DFT results

Compound, Symmetry, System, Functional, Remark, Mean atomic volume [A^3/atom], experimental value
ZrMnGe, "I4/mmm, No. 139", +0.75% uniaxial deformation along [001], BEEF-vdW, -, 16.6, -
ordered In2Se0.5S0.5, "R-3m, No. 166", -, HSE06, -, 26.9, -
Sn5Te6, "R-3m, No. 166", -, r2SCAN+rVV10, -, 31.9, -
MnAgIn2Te4, "I-42m, No. 121", +1.5% equibiaxial strain in (001), PBEsol, -, 33.1, -
MgIr2Si2, "Pmmn, No. 59", -, PBEsol, -, 15.2, -
RbMgBiCl6, P312, at 3 GPa, MACE-MPA-0 (machine-learned potential), -, 28.8, -
ordered Hg0.2Mg0.8S0.4Te0.6, "R3m, No. 160", -, r2SCAN, -, 29.3, -
Rb5AgO2Te, "P4/mmm, No. 123", -, r2SCAN, -, 34.2, -
ordered Ba2.5Sr0.5Ti2O7, "Amm2, No. 38", under 3 GPa, r2SCAN, -, 13.8, -
Sr2Cu2CoO2S2, I4/mmm, -, MACE-MPA-0 (machine-learned potential), doubtful: it relaxed to a cell whose proportions differ from the given one's by over 8%, 16.0, volume = 15.68 Å³/atom (diffraction)
ScP, "P6_3/mmc, No. 194", optimized from the NiAs prototype, SOGGA, -, 18.6, ScP (Fm-3m): volume = 18.74 Å³/atom (diffraction)
Ti2AuAg, "Pmm2, No. 25", -, MACE-MPA-0 (machine-learned potential), -, 17.1, -
Ce4IrSeS2, "P2/m, No. 10", -, MACE-MPA-0 (machine-learned potential), -, 24.6, -
TaW6Cu, "P4/mmm, No. 123", -, HSE12s, -, 15.7, -
ZnPo, P63mc, +2% biaxial strain in the (0001) plane, HSE06, -, 33.0, unstrained ZnPo (F-43m): volume = 31.39 Å³/atom (diffraction)
MoTaS4, "P-6m2, No. 187", -1% uniaxial deformation along [0001], r2SCAN+rVV10, -, 18.7, -